First-principles data

Q: What does SevenNet-l3i5 (machine-learned potential) give for Cs3NaSe4 (space group Immm, No. 71) (remark: without LO-TO splitting)?
A: The ω_max(Γ) is 217 cm⁻¹.

Q: What does DFT (LDA) give for delta-TiH2 (-1% uniaxial strain parallel to [110]) (remark: doubtful: the cells may differ in a second way, such as a distortion that only some of them made, so their differences needn't come from the stated change; without LO-TO splitting)?
A: The ω_max(Γ) is 1372 cm⁻¹.

Q: What does PET-OMat-S (machine-learned potential) give for Pb4N2Se (space group Cmcm, No. 63) (remark: without LO-TO splitting)?
A: The ω_max(Γ) is 391 cm⁻¹.

Task: estimate the HSE06+D3(BJ) result for C10H8ClP3 (space group P-1, No. 2) (remark: without LO-TO splitting).
Answer: ω_max(Γ) 3242 cm⁻¹

Task: estimate the PET-OMat-S (machine-learned potential) result for Hf2Ir2Co2InPb (space group P-4m2) (remark: without LO-TO splitting).
Answer: ω_max(Γ) 178 cm⁻¹

Q: What does DFT-PBEsol give for Co2FeB2 (space group P4/mbm, No. 127) (remark: without LO-TO splitting)?
A: The ω_max(Γ) is 679 cm⁻¹.

Q: What does Stillinger-Weber (force field) give for Cd4ZnHgSe6 (space group P1, No. 1) (remark: without LO-TO splitting)?
A: The ω_max(Γ) is 297 cm⁻¹.

Q: What does DFT-PBEsol give for FeCo4Mn (space group P6/mmm, No. 191) (remark: without LO-TO splitting)?
A: The ω_max(Γ) is 325 cm⁻¹.

Q: What does PET-OMat-S (machine-learned potential) give for Mn4Ni5 (space group I4/mmm, No. 139) (remark: not the ground state; without LO-TO splitting)?
A: The ω_max(Γ) is 254 cm⁻¹.

Task: estimate the hybrid DFT (HSE06) result for TaRu2Al5 (space group I4/mmm, No. 139) (remark: without LO-TO splitting).
Answer: ω_max(Γ) 398 cm⁻¹

Task: estimate the MACE-MPA-0 (machine-learned potential) result for CsNa2As (space group R-3m, No. 166) (remark: without LO-TO splitting).
Answer: ω_max(Γ) 194 cm⁻¹

Q: What does MEAM (force field) give for Fe7Ni2 (space group P-3m1, No. 164) (remark: without LO-TO splitting)?
A: The ω_max(Γ) is 283 cm⁻¹.

Task: estimate the DFT-PBEsol result for HfPd9Ga2 (space group P4/mmm, No. 123) (remark: without LO-TO splitting).
Answer: ω_max(Γ) 223 cm⁻¹

Q: What does SevenNet-0+D3(BJ) (machine-learned potential) give for ZnIn2Se4 (space group R3m, No. 160) (remark: without LO-TO splitting)?
A: The ω_max(Γ) is 221 cm⁻¹.

Q: What does MACE-MPA-0 (machine-learned potential) give for Sc3C2 (space group R-3m, No. 166) (remark: without LO-TO splitting)?
A: The ω_max(Γ) is 538 cm⁻¹.

Task: estimate the MACE-MPA-0 (machine-learned potential) result for Ni3Tl2SeS (space group R3m) (remark: without LO-TO splitting).
Answer: ω_max(Γ) 346 cm⁻¹

Task: estimate the PET-OMat-S (machine-learned potential) result for IrRhSn4 (space group P4/mmm, No. 123) (remark: without LO-TO splitting).
Answer: ω_max(Γ) 167 cm⁻¹

Task: estimate the DFT (r2SCAN) result for CuGaCl4 (space group I-4, No. 82) (remark: without LO-TO splitting).
Answer: ω_max(Γ) 358 cm⁻¹

Measurements on Ba2CdWO6 (Fm-3m) find a highest zone-centre phonon of 845 cm⁻¹ (powder, Raman).
Task: estimate the DFT (r2SCAN) result for double perovskite Ba2CdWO6 (space group Fm-3m) (remark: without LO-TO splitting).
Answer: ω_max(Γ) 846 cm⁻¹

Q: What does MACE-MPA-0 (machine-learned potential) give for Zr2ZnN (space group Cmcm, No. 63) (remark: without LO-TO splitting)?
A: The ω_max(Γ) is 438 cm⁻¹.

Task: estimate the PET-OMat-S (machine-learned potential) result for Ni6ZnIn (space group P-6m2, No. 187) (remark: without LO-TO splitting).
Answer: ω_max(Γ) 273 cm⁻¹

Task: estimate the SevenNet-0 (machine-learned potential) result for Na2LaYS4 (space group P2/m, No. 10) (remark: without LO-TO splitting).
Answer: ω_max(Γ) 261 cm⁻¹

Q: What does MACE-MPA-0 (machine-learned potential) give for Co2NiAgAl4 (space group Pmm2, No. 25) (remark: without LO-TO splitting)?
A: The ω_max(Γ) is 368 cm⁻¹.

Task: estimate the DFT-PBEsol result for Rb2AgCuTe2 (space group P-6m2, No. 187) (remark: without LO-TO splitting).
Answer: ω_max(Γ) 175 cm⁻¹